Computed values

- Sr3Ca3Sn10 (C2): r2SCAN a 8.494 Å, cell parameter along the b axis 10.55 Å, lattice constant c 10.79 Å, volumetric mass density 5.395 g/cc, average nearest-neighbor distance 3.133 Å, β (conventional cell) 90.33 °
- Al1 Au5 (No. 123), +1.6% (001) biaxial strain: r2SCAN a 3.540 Å, lattice constant c 8.348 Å, volumetric mass density 16.06 g/cc, average nearest-neighbor distance 2.720 Å, distance from gold to the closest atom in its first coordination shell 2.668 Å, maximum first-shell bond length around gold 3.540 Å
- ordered ZnTe0.375Se0.625 (No. 8): rVV10 a 14.27 Å, cell parameter along the b axis 8.396 Å, lattice constant c 8.434 Å, volumetric mass density 5.241 g/cc, average nearest-neighbor distance 2.532 Å, β (conventional cell) 125.3 °
- Ga2 In5 P1 Sb6 (No. 160), +1% (0001) biaxial strain: r2SCAN a 4.533 Å, lattice constant c 76.62 Å, volumetric mass density 5.388 g/cc, average nearest-neighbor distance 2.711 Å, distance from indium to the closest atom in its first coordination shell 2.707 Å, maximum first-shell bond length around indium 2.847 Å
- AgLi2IrH6 (P-3m1), +1% biaxial strain in the (0001) plane: HSE06 a 4.829 Å, lattice constant c 5.440 Å, volumetric mass density 4.836 g/cc, average nearest-neighbor distance 1.796 Å, distance from lithium to the closest atom in its first coordination shell 2.018 Å, maximum first-shell bond length around lithium 2.018 Å
- B1 C3 Ru2 (No. 42): PBEsol a 5.253 Å, cell parameter along the b axis 9.300 Å, lattice constant c 8.528 Å, volumetric mass density 7.938 g/cc, average nearest-neighbor distance 1.727 Å
- MgLaIrGe2 (I-4m2), +2.4% uniaxial strain along [001]: r2SCAN a 4.173 Å, lattice constant c 11.41 Å, volumetric mass density 8.372 g/cc, average nearest-neighbor distance 2.719 Å, distance from germanium to the closest atom in its first coordination shell 2.590 Å, maximum first-shell bond length around germanium 2.633 Å
- S (Pnnm), -3% biaxial strain in the (001) plane: r2SCAN+D3(BJ) a 4.489 Å, cell parameter along the b axis 8.837 Å, lattice constant c 14.82 Å, volumetric mass density 2.174 g/cc, average nearest-neighbor distance 2.046 Å, distance from sulfur to the closest atom in its first coordination shell 2.044 Å [experimental value: S (Pnnm): a = 4.725, b = 9.104, c = 14.532 Å (diffraction, on the paper's own axes); unstrained S (S12 (orthorhombic), Pnnm): density 2.036 g/cm³]
- NaInAs (C2/m): PBEsol a 10.88 Å, cell parameter along the b axis 4.113 Å, lattice constant c 7.621 Å, volumetric mass density 4.792 g/cc, average nearest-neighbor distance 2.805 Å, β (conventional cell) 120.1 °
- As1 Ba2 In1 P1 (No. 11), 0.5 GPa: r2SCAN a 7.990 Å, cell parameter along the b axis 4.413 Å, lattice constant c 9.899 Å, volumetric mass density 5.013 g/cc, average nearest-neighbor distance 2.819 Å, mean As-site bond distance (CN = 2) 2.802 Å
- ordered AlP0.2Sb0.8 (No. 160), +1% (0001) biaxial strain: HSE06 a 4.307 Å, lattice constant c 52.06 Å, volumetric mass density 3.889 g/cc, average nearest-neighbor distance 2.587 Å, distance from aluminum to the closest atom in its first coordination shell 2.375 Å, maximum first-shell bond length around aluminum 2.667 Å
- Fe3 Ni1 (No. 71), 2 GPa: PBEsol a 2.876 Å, cell parameter along the b axis 3.906 Å, lattice constant c 7.797 Å, volumetric mass density 8.576 g/cc, average nearest-neighbor distance 2.406 Å, distance from iron to the closest atom in its first coordination shell 2.400 Å
- Hf1 Nb2 Ni4 Si8 Ta1 (No. 107), ISPIN = 1: PBEsol a 5.052 Å, lattice constant c 17.21 Å, volumetric mass density 7.598 g/cc, average nearest-neighbor distance 2.440 Å
- C1 Hf1 Ta2 (No. 65), uniaxial [100] strain of +2%: r2SCAN a 4.889 Å, cell parameter along the b axis 8.618 Å, lattice constant c 3.079 Å, volumetric mass density 14.14 g/cc, average nearest-neighbor distance 2.213 Å, distance from tantalum to the closest atom in its first coordination shell 2.137 Å
- CsCrTe2 (R3m), -0.5% biaxial strain in the (0001) plane: PBEsol a 4.105 Å, lattice constant c 25.38 Å, volumetric mass density 5.919 g/cc, average nearest-neighbor distance 2.979 Å, distance from tellurium to the closest atom in its first coordination shell 2.743 Å, maximum first-shell bond length around tellurium 2.751 Å
- Ge1 Pt1 Zn2 (No. 194), -3% (0001) biaxial strain: r2SCAN a 4.166 Å, lattice constant c 8.090 Å, volumetric mass density 10.88 g/cc, average nearest-neighbor distance 2.517 Å, distance from zinc to the closest atom in its first coordination shell 2.629 Å, maximum first-shell bond length around zinc 2.832 Å
- As4 Be1 Ge2 Hg1 (No. 42): r2SCAN a 7.986 Å, cell parameter along the b axis 7.994 Å, lattice constant c 11.22 Å, volumetric mass density 6.071 g/cc, average nearest-neighbor distance 2.346 Å
- ordered Hf0.25Zr0.75S0.25Te1.75 (No. 156), -0.8% (0001) biaxial strain: r2SCAN+D3(BJ) a 3.906 Å, lattice constant c 26.71 Å, volumetric mass density 6.482 g/cc, average nearest-neighbor distance 2.834 Å, distance from hafnium to the closest atom in its first coordination shell 2.866 Å, maximum first-shell bond length around hafnium 2.866 Å
- S1 Se9 Sn3 Ta2 (No. 156): r2SCAN+rVV10 a 3.686 Å, lattice constant c 31.04 Å, volumetric mass density 6.641 g/cc, average nearest-neighbor distance 2.648 Å
- GeSb2S4 (R3m): rev-vdW-DF2 a 3.864 Å, lattice constant c 37.72 Å, volumetric mass density 4.539 g/cc, average nearest-neighbor distance 2.661 Å, distance from sulfur to the closest atom in its first coordination shell 2.527 Å, maximum first-shell bond length around sulfur 2.915 Å
- hematophanite (Pb4Fe3O8Cl), 6 GPa: r2SCAN a 3.871 Å, lattice constant c 14.98 Å, volumetric mass density 8.582 g/cc, average nearest-neighbor distance 2.153 Å, distance from lead to the closest atom in its first coordination shell 2.379 Å, maximum first-shell bond length around lead 2.748 Å [experimental value: Pb4Fe3O8Cl (hematophanite, P4/mmm) at ambient pressure: a = 3.91, c = 15.287 Å (X-ray diffraction), density 7.7 g/cm³]
- Nd2CuO4 (I4/mmm), at 6 GPa: PBEsol a 3.859 Å, lattice constant c 11.54 Å, volumetric mass density 8.041 g/cc, average nearest-neighbor distance 2.128 Å, distance from oxygen to the closest atom in its first coordination shell 1.930 Å, maximum first-shell bond length around oxygen 2.276 Å [experimental value: Nd2CuO4 (tetragonal, I4/mmm) at ambient pressure: a = 3.942, c = 12.12 Å, density 7.3 g/cm³]
- C6H4BrNO2 (No. 1), 2 GPa: HSE06+D3 a 3.611 Å, cell parameter along the b axis 6.848 Å, lattice constant c 6.856 Å, volumetric mass density 2.272 g/cc, average nearest-neighbor distance 1.213 Å
- Mn1 Ni4 Pt3 (No. 123), +0.5% (001) biaxial strain: PBEsol (remark: not the ground state) a 2.698 Å, lattice constant c 13.80 Å, volumetric mass density 14.46 g/cc, average nearest-neighbor distance 2.550 Å, distance from platinum to the closest atom in its first coordination shell 2.595 Å, maximum first-shell bond length around platinum 2.698 Å